First-principles data

tetragonal CsNaPo (100) (space group P4/nmm), 10.7 Å slab
functional: DFT (r2SCAN)
calculated minimum direct energy gap: 1.948 eV

monoclinic Ag2HgGeSeTe3 (space group Cm)
functional: hybrid DFT (HSE06)
calculated minimum direct energy gap: 0.421 eV

tetragonal Cs2GeCl5Br (space group I4mm)
functional: DFT (LDA)
calculated minimum direct energy gap: 1.802 eV

rhombohedral UO2F2 (space group R-3m), two-dimensional structure, N = 4 layers
functional: rVV10
calculated minimum direct energy gap: 2.258 eV

wolframite-type GaNbO4 (010), 16.7 Å slab
functional: hybrid DFT (HSE06)
calculated minimum direct energy gap: 4.511 eV

orthorhombic CdHg4SSe4 (010) (space group Imm2), 4.3 Å slab
functional: DFT (LDA)
calculated minimum direct energy gap: 1.506 eV

orthorhombic InGaAsSb (110) (space group P2221), 8.6 Å slab
functional: hybrid DFT (HSE06)
calculated minimum direct energy gap: 1.475 eV

tetragonal CsAuBr3 perovskite (100) (space group I4/mmm), 11.5 Å slab
functional: DFT-PBEsol
calculated minimum direct energy gap: 0.784 eV
lab value: bulk CsAuBr3 (I4/mmm): band gap = 1.6 eV

1T-SnS2
functional: HSE06@PBE
calculated minimum direct energy gap: 2.728 eV
lab value: smallest direct gap = 2.88 eV (CdI2 type, single crystal, forbidden direct transitions, optical absorption)

tetragonal GaP (100) (space group P42/mnm), 13.3 Å slab
functional: DFT-PBEsol
calculated minimum direct energy gap: 1.349 eV
lab value: bulk GaP (zincblende, F-43m): smallest direct gap = 2.78 eV (300 K, at zone centre)

rhombohedral InGa3AsSb3 (11-20) (space group R3m), 10.8 Å slab
functional: HISS
calculated minimum direct energy gap: 1.271 eV

orthorhombic LaTaO4 (110) (space group Cmc21), 7.6 Å slab
functional: hybrid DFT (HSE06)
calculated minimum direct energy gap: 5.371 eV

rhombohedral HgGa4Sb4Te (11-20) (space group R3m), 8.7 Å slab
functional: DFT-PBEsol
calculated minimum direct energy gap: 0.922 eV

rhombohedral KScSe2 (11-20) (space group R3m), 9.8 Å slab
functional: HSE12s
calculated minimum direct energy gap: 2.525 eV

monoclinic Sn3Pt2S10 (space group C2/m), two-dimensional structure, layer number N = 1
functional: rVV10
calculated minimum direct energy gap: 1.525 eV

rhombohedral Cu2TeBr6 (space group R-3), two-dimensional structure, layer number N = 1
functional: DFT (LDA)
calculated minimum direct energy gap: 1.191 eV

hexagonal AuRhO2 (10-10) (space group P63/mmc), 10.6 Å slab
functional: HISS+SOC
calculated minimum direct energy gap: 1.586 eV

orthorhombic Ag3AuS2 (010) (space group Ibam), 19.0 Å slab
functional: hybrid DFT (HSE06)
calculated minimum direct energy gap: 2.263 eV

monoclinic ordered ZrSe1.5Te0.5 (space group Cm), two-dimensional structure, N = 2 layers
functional: TASK
calculated minimum direct energy gap: 0.593 eV

rhombohedral InGa4P2Sb3 (11-20) (space group R3m), 4.2 Å slab
functional: DFT-PBEsol
calculated minimum direct energy gap: 1.472 eV

trigonal CsRbZn2P2 (11-20) (space group P-3m1), 10.2 Å slab
functional: r²SCAN+D3(BJ)-ATM
calculated minimum direct energy gap: 1.569 eV

InBP2 (space group P3m1), (11-20) surface, 7.2 Å film
functional: hybrid DFT (HSE06)
calculated minimum direct energy gap: 1.641 eV

Sn5S6 (space group C2/m), (010) surface, 11.2 Å film
functional: HISS
calculated minimum direct energy gap: 1.334 eV

orthorhombic KSnH (100) (space group Ama2), 14.0 Å slab
functional: hybrid DFT (HSE06)
calculated minimum direct energy gap: 0.489 eV

Sr2ZnO3 (space group C2/c), (001) surface, 5.9 Å film
functional: optB88-vdW
calculated minimum direct energy gap: 1.842 eV

Rb2PBr5 (space group I4mm), (100) surface, 11.6 Å film
functional: mBEEF
calculated minimum direct energy gap: 2.628 eV

monoclinic Na5GaGe2 (001) (space group P21/m), 8.1 Å slab
functional: r²SCAN+SOC
calculated minimum direct energy gap: 0.566 eV

cubic TiSe2 (001) (space group Fd-3m), 10.0 Å slab
functional: DFT (r2SCAN)
calculated minimum direct energy gap: 0.179 eV
lab value: TiSe2 (P-3c1): band gap = 0.15 eV (film, 1 layer, 10 K, ARPES)

hexagonal ordered Ba0.5Ca0.5S (11-20) (space group P63/mmc), 4.2 Å slab
functional: DFT (r2SCAN)
calculated minimum direct energy gap: 2.872 eV

orthorhombic Sr3As2 (010) (space group Immm), 11.9 Å slab
functional: HISS+SOC
calculated minimum direct energy gap: 0.889 eV

monoclinic ScGa2AlO6 (001) (space group C2/c), 7.7 Å slab
functional: HISS
calculated minimum direct energy gap: 5.176 eV

tetragonal BaSrW2O8 (100) (space group I-4m2), 7.8 Å slab
functional: HISS+SOC
calculated minimum direct energy gap: 7.143 eV